Computed values

compound, symmetry, system, method, remark, result, lab value
MnGa, Pm-3m, on the lattice of MnNi, LDA, -, maximum local spin moment 0.000 μ_B, -
antiperovskite ZnCo3C, -, spins alternating (111) planes, PBEsol, -, maximum local spin moment 0.000 μ_B; relative energy (reference: run with ferromagnetic initial moments) 10.14 meV per Co atom, -
hexagonal Mo1 Re1 Te4, P-6m2, -, r2SCAN, -, maximum local spin moment 0.894 μ_B, -
monoclinic Cd1 Ge1 Mn1 O5, C2/c, -, PBE+U, -, maximum local spin moment 3.160 μ_B, -
monoclinic Fe7 Ir1 O12, C2/m, -, r2SCAN, -, maximum local spin moment 4.080 μ_B, -
MnFe2Al, I4/mmm, -1% biaxial strain in the (100) plane, PBEsol, -, maximum local spin moment 2.117 μ_B; E(ε) − E(0) 3.606 meV/atom; mean in-plane normal stress in the tension-positive convention -5.338 GPa, -
VS2, -, sheet, HSEsol, -, maximum local spin moment 1.221 μ_B, -
hexagonal B2 Gd3 Ru6 Sn2, P-62m, -, PBE+U, -, maximum local spin moment 6.920 μ_B, -
monoclinic Cr1 Cu1 O2, C2/m, +0.5% biaxial strain in the (001) plane, PBEsol, -, maximum local spin moment 2.675 μ_B; E(ε) − E(0) 0.205 meV/atom; mean in-plane normal stress in the tension-positive convention 0.955 GPa, "Cr1 Cu1 O2 (R-3m): ordered moment = 2.8 μB (for Cr, give or take 0.2, the largest moment of an elliptical helix, at 5 K, by neutron diffraction, on a single crystal)"
hexagonal Al1 Ni1 S7 Y3, P63, spins alternating (0001) planes, PBE, -, maximum local spin moment 1.102 μ_B; energy with respect to the ferromagnetically initialized state -54.38 meV per Ni atom, -
orthorhombic F4 Mn1 O1 Sr1, Fdd2, -, PBE+U, -, maximum local spin moment 2.870 μ_B, -
Mg6MnZnO8, P4/mmm, -, r2SCAN, -, maximum local spin moment 4.500 μ_B, -
monoclinic Na1 O2 V1, C2/m, -, HSE06, "doubtful: differences from other cells or methods may come from unequal k-meshes, smearings or other settings", maximum local spin moment 1.573 μ_B, "ordered moment = 0.98 μB (powder, for V)"
CdCu3O4, P3m1, -, HSE03, -, maximum local spin moment 0.781 μ_B, -
trigonal Co1 Mg1 O2, P3m1, -, WC, not the ground state, maximum local spin moment 2.381 μ_B, -
orthorhombic As3 Co1 Ni2, Cmc21, -, PBE, -, maximum local spin moment 0.000 μ_B, -